Crystal & Symmetry & System & observed & Functional & Remark & Result \\
\hline
ordered FeTe₀.₅Se₀.₅S & Pm & at 4 GPa & - & HSE06 & doubtful & calculated E_g (direct) 0.595 eV \\
Rb₃AlF₆ & I4/mmm & - & - & rSCAN & - & calculated E_g (direct) 6.234 eV \\
In₂CS & I4̄2d & - & - & HSEsol & - & calculated E_g (direct) 1.540 eV; hole conductivity effective mass (directional harmonic mean) 0.256 m₀ \\
ScSCl & R3m & - & - & HSE06+D3 & - & calculated E_g (direct) 3.869 eV; VRH shear modulus G 6.82 GPa; E_Hill 18.13 GPa; C11 45.39 GPa; C12 21.70 GPa; C13 8.09 GPa \\
Ag₂NiGeSe₄ & Pmn2₁ & - & - & HISS & doubtful: it relaxed to a cell whose proportions differ from the given one's by over 8% & calculated E_g (direct) 1.156 eV \\
K2AgAuSe2 & C2/m & on the lattice of K2AgAuS2 & - & r²SCAN & - & calculated E_g (direct) 2.712 eV \\
Li₄Pb₂S₅O & Cm & - & - & r²SCAN & - & calculated E_g (direct) 0.658 eV \\
CaN₆ & Fddd & -3.6% biaxial strain in the (100) plane, other dimensions held & - & vdW-DF-cx & - & calculated E_g (direct) 3.447 eV \\
Ge₂As₂Te₅ & P3̄m1 & +0.5% uniaxial strain along [0001] & - & HSE06 & - & calculated E_g (direct) 0.641 eV \\
beta-GaSe & - & +2% uniaxial strain along [11-20], other dimensions held & unstrained GaSe (P63/mmc): smallest direct gap 1.97 eV (powder, diffuse reflectance) & rev-vdW-DF2 & - & calculated E_g (direct) 0.518 eV \\
ordered Hf₀.₇₅Zr₀.₂₅S₁.₂₅Te₀.₇₅ & P3m1 & +1.6% biaxial strain in the (0001) plane & - & r2SCAN+D3(BJ) & doubtful: the gap is so narrow that the bands may be crossed or inverted & calculated E_g (direct) 0.405 eV \\
Zr₃GeO₈ & I4̄2m & at 4.5 GPa & - & HSE12 & - & calculated E_g (direct) 6.568 eV \\